First-principles data

PBEsol predicts that GdNiBi (F-43m) has a density of 10.63 g/cm³, a mean distance to the nearest neighbour of 2.783 Å, a lattice constant a of 6.427 Å and a mean distance from the Gd site to its 4 nearest neighbours of 2.783 Å. Experimentally, it has a = 6.433 Å (polycrystal, powder X-ray diffraction).